Calculated properties

InAl₃ [Cmmm] by PBEsol → calculated energy band gap 0.00 eV
MgZn₂O₃(010) [Imm2], film 9.8 angstroms in thickness by HSE06@PBE → calculated energy band gap 3.39 eV; vs measured: MgZn2O3 (alloy, P63mc): band gap = 3.99 eV (film, optical transmission)
GaAlAsSb(112̄0) [R3m], film 12.6 angstroms in thickness by PBEsol → E_vac − E_VBM 4.82 eV
Mg₂SnSiN₄(100) [I4̄], film 11.8 angstroms in thickness by TPSS (remark: doubtful: it includes the strain energy of another functional's geometry) → surface formation energy 2.82 J m⁻²
Si₂GeC(010) [Cm], film 5.2 angstroms in thickness by PBEsol → density of states within about 0.2 eV of the Fermi energy 0.208 states/eV per atom
Li₁₅Si₄ [I4̄3d], As substitutional on Si (As_Si), 1 in every 8 substituted by PBEsol → lattice parameter a 10.58 Å, average bond length at the dopant site (12 nearest neighbors) 2.760 Å, ΔV_atom/V_atom -0.130 %
L12 Ni₃Fe(111) [Pm3̄m], film 4.0 angstroms in thickness by LDA → work function 5.41 eV
HfFe6Ge6 [P6/mmm], (10-11) surface, 11.3 Å film by PBEsol (remark: not the ground state) → calculated energy band gap 0.00 eV
MgSb₂O₆ [C2/m] by PBEsol → mass density 5.426 g/cm^3, mean nearest-neighbour (NN) spacing 1.937 Å, lattice parameter a 9.942 Å, b 3.827 Å, c-axis lattice parameter 6.651 Å, interaxial angle β in the conventional cell 118.4 degrees; vs measured: MgSb2O6 (byströmite, P42/mnm): density = 5.99 g/cm³ (calculated from X-ray cell)
Sn₂S₃Se [Cm], atomically thin sheet, layer count 1 by GLLB-SC → conduction-band effective mass 0.38 m₀
MnP-type PdSi(010), film 5.2 angstroms in thickness by PBEsol → mean nearest-neighbour (NN) spacing 2.386 Å, film thickness measured between the outermost atomic centers 3.160 Å, min. internuclear distance 2.380 Å
IrPdGe₂ [Pmc2₁] by r2SCAN → V/N 15.9 Å³/atom